DFT results

formula; space group; case; observed; functional; remark; result
ordered Hg0.5Zn0.5S; P3m1; -; -; optB88-vdW; -; V/N 23 Å³/atom
ordered W0.25Mo0.75S0.25Se1.75; -; 2D form; -; LAK; -; hole effective mass m_h* harmonically averaged over directions 0.545 m₀
HfSi2N4; Cc; at 6 GPa; -; HSE06@PBE; -; calculated minimum direct band gap 3.381 eV
SrCaGaSbO6; I-4; -; -; GGA-PBEsol; -; formation energy per atom -2.3 eV per atom
cubic perovskite sodium metatantalate; -; +1% biaxial strain in the (001) plane; unstrained NaTaO3 (Pm-3m): volume = 12.15 Å³/atom (diffraction); SevenNet-0 (machine-learned potential); -; V/N 13 Å³/atom
CrFeCoCd; F-43m; -; -; PET-OMat-S (machine-learned potential); without LO-TO splitting; ω_max(Γ) 228 cm-1
BaIrAgIn2; I4mm; -; -; GGA-PBEsol; -; density of states N(E) averaged over approximately E_F ± 0.2 eV 0.579 states/eV per atom
anti-CdI2-type dititanium monoxide; -; -3% biaxial strain in the (0001) plane; -; PET-OMAD-S (machine-learned potential); without LO-TO splitting; ω_max(Γ) 539 cm-1
Ni4SiPd3; Pm; spins alternating (010) planes; -; GGA-PBEsol; doubtful; magnetization M 0.0 μ_B/atom
LiPb; P-6m2; -; LiPb (R-3m): volume = 22.21 Å³/atom (diffraction); revTPSS; -; V/N 23 Å³/atom
ordered In0.2Ga0.6Al0.2Sb; Imm2; -; -; SevenNet-0 (machine-learned potential); without LO-TO splitting; ω_max(Γ) 295 cm-1
YScInN3; P-3m1; +1% biaxial strain in the (0001) plane; -; PET-OMAD-S (machine-learned potential); -; "ΔE vs. the undeformed cell 2.940 meV/atom; avg. in-plane stress (+ = tension) 3.680 GPa"
MgO; Fm-3m; +3% biaxial strain in the (001) plane, other dimensions held; unstrained MgO (rocksalt, Fm-3m): highest zone-centre phonon = 401 cm⁻¹ (powder, IR absorption); GGA-PBEsol; without LO-TO splitting; ω_max(Γ) 402 cm-1
ScGe2SbTe5; P3m1; -3% biaxial strain in the (0001) plane; -; DFT-LDA; -; calculated minimum direct band gap 0.449 eV
Sn4Ge3Si3; R3m; -; -; revTPSS; doubtful: it includes the strain energy of another functional's geometry; formation energy per atom 0.1 eV per atom
K2Li2OI2; I4/mmm; -; -; SevenNet-0 (machine-learned potential); -; formation energy per atom -1.4 eV per atom